Simulation summary

formula; space group; system; experiment; theory; remark; result
Hf₄Zr₃CN₆; No. 8; -; -; HSE06; -; density of states N(E) averaged over approximately EF ± 0.4 eV 0.260 states/eV per atom
MgRuGa; -; film with its surfaces parallel to the (110) planes, roughly 14 Å in thickness, outermost Ga sites occupied by In; -; r2SCAN; -; E_vac − EF 4.29 eV
Rh₂Ni; No. 164; (10-10) facet, 4.6 Å thick; -; MACE-MPA-0 (machine-learned potential); -; specific surface energy 2.09 J/m2
AgS₂; No. 205; Va_S× center, 24-site supercell; -; r²SCAN+D4; -; density of states N(E) averaged over approximately EF ± 0.4 eV 0.462 states/eV per atom
Cu₃InTiSe₄; No. 215; -; -; WC; -; harmonic average of the effective mass of holes over crystal directions 0.685 m_0
TaV3Ga2C2; P3m1; -; -; HSE06; -; "c33 322.9 GPa; c44 155.7 GPa; Poisson's ratio νH in the Hill approximation 0.228"
Na₂Pd₃O₄; No. 71; -; -; evGW@r²SCAN; -; "computed widest DOS gap near the Fermi level EF 2.079 eV; computed energy gap between occupied and unoccupied states 2.079 eV"
CaCoS₂O₈; No. 12; Va_O× center (site 2 of 3), 36-site supercell; -; HSE06; -; "computed widest DOS gap near the Fermi level EF 4.752 eV; computed energy gap between occupied and unoccupied states 4.752 eV; total spin magnetic moment of the cell 9 Bohr magnetons; largest on-site spin moment 2.705 Bohr magnetons"
ordered TaSe₁.₂₅S₀.₇₅; No. 8; -; -; rVV10; -; atomic volume 22.2 Å³ per atom
RhAl3; P63/mmc; (11-20) surface, 4.3 Å film; -; HSE06; doubtful; density of states N(E) averaged over approximately EF ± 0.2 eV 0.243 states/eV per atom
AuBiO₂; -; film with its surfaces parallel to the (001) planes, ~12 Å thick, indexed on the ordered crystal's axes; -; PBEsol+D3(BJ); -; computed lowest direct bandgap 1.810 eV
Ni2SiO4; Fd-3m; -; Ni2SiO4 (Pnma): ordered moment 2.03 μB (for Ni, 2 K, neutron powder diffraction); PBEsol+U; -; largest on-site spin moment 1.751 Bohr magnetons
CsAlTe₂; No. 140; -; -; PET-MAD-S 1.6 (machine-learned potential); -; lowest zone-centre optic mode frequency (negative when imaginary) 39.06 cm-1
Y₃GaN; No. 63; Va_Y× center (14-fold site), vs. pure elements, 30 atoms/cell; -; MS0; doubtful: it includes the strain energy of another functional's geometry; energy of formation 2.93 eV
ZrGeO4; I41/a; Pd substituting for Ge, 1 in 4; -; HSE06; -; substitution energy E_sub 5.91 eV
ordered Hf₀.₅Ti₀.₅S₂; No. 4; (100) facet, 11.6 Å thick; -; r2SCAN; -; CBM depth below vacuum 5.55 eV